r²SCAN+rVV10 run on Zr2MoRu3Si3 (Amm2) (remark: doubtful: it includes the strain energy of another functional's geometry) finished: E_form = -0.8 eV atom⁻¹
PBEsol run on ordered GeHf0.5Ti0.5O4 (Immm) finished: E_form = -2.6 eV atom⁻¹
SevenNet-0 (machine-learned potential) run on vanadium diphosphide (C2/m) finished: E_form = -0.6 eV atom⁻¹
PBEsol run on ScAl3O6 (R32), ordered R32 structure with 50% unlike-atom pairs finished: E_form = -3.2 eV atom⁻¹
PBE run on potassium niobate (Amm2) finished: E_form = -2.5 eV atom⁻¹ [measured: formation enthalpy -1336 kJ/mol, or -2.769 eV/atom (orthorhombic perovskite, powder, 298 K, oxide melt solution calorimetry with thermochemical cycle)]
PET-OMat-S (machine-learned potential) run on HfWN2 (P-6) finished: E_form = -1.0 eV atom⁻¹
PBE+U run on Li6TiV2F18 (C2) finished: E_form = -3.3 eV atom⁻¹
SevenNet-l3i5+D3(BJ) (machine-learned potential) run on titanium orthosilicate (F-43m) finished: E_form = -2.8 eV atom⁻¹
PET-MAD-S 1.6 (machine-learned potential) run on Pb2SnS2Se (Imm2) finished: E_form = -0.6 eV atom⁻¹
revPBE run on ReSTe, 2D sheet (remark: doubtful: it includes the strain energy of another functional's geometry) finished: E_form = 0.0 eV atom⁻¹
r²SCAN+D3(BJ) run on B2NP (Amm2) finished: E_form = -0.3 eV atom⁻¹
r2SCAN run on K2AgLuCl6 (Fm-3m) finished: E_form = -2.1 eV atom⁻¹
r2SCAN run on PbZrCl6 (Pmma) (remark: doubtful: it includes the strain energy of another functional's geometry) finished: E_form = -1.5 eV atom⁻¹
MACE-MPA-0 (machine-learned potential) run on CZTS (P4mm) (remark: doubtful: it includes the strain energy of another functional's geometry) finished: E_form = -0.1 eV atom⁻¹ [measured: Cu2ZnSnS4 (I-4): formation enthalpy -467.6 kJ/mol]
PBE+D3 run on Ga3Al2As2Sb3 (Imm2) finished: E_form = -0.2 eV atom⁻¹
PBE run on Hf2NbCN2 (P-3m1) finished: E_form = -1.3 eV atom⁻¹
PBEsol run on LaSbIn2O6 (R32) finished: E_form = -1.9 eV atom⁻¹
RPBE run on Cd6S5Se (Cm) finished: E_form = -0.7 eV atom⁻¹
revTPSS run on Pt3PdGeSi3 (Pm) (remark: doubtful: it includes the strain energy of another functional's geometry) finished: E_form = -0.6 eV atom⁻¹
MS2 run on ZrRuPtSi2 (I-4m2) finished: E_form = -0.8 eV atom⁻¹
r2SCAN run on Ba3ZrHf2O9 (P4/mmm) finished: E_form = -3.6 eV atom⁻¹
PBEsol run on InGaNAs (P3m1) finished: E_form = 0.0 eV atom⁻¹
PBEsol run on YLuO3 (R-3c) finished: E_form = -3.5 eV atom⁻¹
r²SCAN+D4 run on Ca3SSe2 (P-6m2) (remark: doubtful: it includes the strain energy of another functional's geometry) finished: E_form = -2.3 eV atom⁻¹
LDA run on CaCu2Ge2 (I4/mmm) finished: E_form = -0.4 eV atom⁻¹
SCAN run on cubic SbNa3 (Fm-3m) finished: E_form = -0.5 eV atom⁻¹ [measured: SbNa3 (hexagonal, P63/mmc): formation enthalpy -227 kJ/mol (298 K)]
vdW-DF-C09 run on As2RuFeO6 (R3m) (remark: doubtful: it includes the strain energy of another functional's geometry) finished: E_form = -1.2 eV atom⁻¹
PET-OMat-S (machine-learned potential) run on ordered In0.5Al0.5P0.75As0.25 (Pm) finished: E_form = -0.4 eV atom⁻¹
PBEsol run on YGaN2 (R-3m) finished: E_form = -0.9 eV atom⁻¹
PBEsol run on TiTa (P-6m2) (remark: doubtful: it includes the strain energy of another functional's geometry) finished: E_form = 0.2 eV atom⁻¹
PET-OMAD-S (machine-learned potential) run on W3ReS4Se4 (P3m1) (remark: doubtful: it includes the strain energy of another functional's geometry) finished: E_form = -0.6 eV atom⁻¹
PBEsol run on PtNiCu2 (C2/m) finished: E_form = -0.1 eV atom⁻¹